Simulation summary

HSEsol+SOC run on PdTl2 in I4/mcm, (101) surface, 10.9 Å film finished: calculated band gap = 0.00 eV; vs experiment: bulk PdTl2 (C16, I4/mcm): band gap = 0 eV (a metal, no gap)
PET-OMat-S (machine-learned potential) run on Mn4Co4SiGe3 in Pm finished: formation energy = -0.28 eV/atom
HSE06+D3 run on Cu2TeBr6 in R-3, 2D form, 2 layers finished: calculated band gap = 2.53 eV
DFT (LDA) run on molybdenum carbide (Mo4C3) in R3m, neutral Mo vacancy defect (Vac_Mo) (site 3 of 4), 28-atom cell finished: density of states within about 0.4 eV of the Fermi level = 0.578 states/eV per atom
DFT-PBEsol run on KRbLiHgF6 in F-43m finished: volume = 14.8 Å³/atom
DFT-HSE06 run on RuIr2NiAl4 intermetallic in P4mm, (110) surface, 6.3 Å film finished: calculated band gap = 0.00 eV
DFT-PBEsol run on MnAu6Ag2 in C2/m finished: net magnetic moment = 0.47 μB/atom
MACE-MPA-0 (machine-learned potential) run on Sr3Co2RhIr3Ge6 in F222 finished: shear modulus (Hill average) = 45.56 GPa, Young's modulus (Hill average) = 114.0 GPa, highest zone-centre vibration of the computed cell = 224.0 cm⁻¹, energy of mixing from SrRhIrGe2 and SrCoIrGe2 in the I-4m2 structure = -2.786 meV/atom, Poisson's ratio (Hill average) = 0.251, longitudinal speed of sound in a polycrystal = 3.983 km/s
r2SCAN+rVV10 run on chalcopyrite AgAlSe2, Pb replacing Ag (Pb_Ag), 1 in 10 finished: calculated widest gap near the Fermi level = 1.855 eV, calculated gap between filled and empty levels = 0.000 eV; vs experiment: undoped AgAlSe2 (I-42d): band gap = 2.55 eV
DFT-r2SCAN run on Pd2Sn intermetallic in Pnma, (010) surface, 6.5 Å film finished: surface energy = 1.18 J/m2
DFT (LDA) run on La4Ge2As in I-42d, Al replacing Ge (Al_Ge), 1 in 8 (remark: doubtful: it includes the strain energy of another functional's geometry) finished: substitution energy = 1.60 eV
DFT-HSE06 run on In3Al2P4Sb(11-20) surface in R3m, 4.1 Å film finished: surface energy = 0.53 J/m2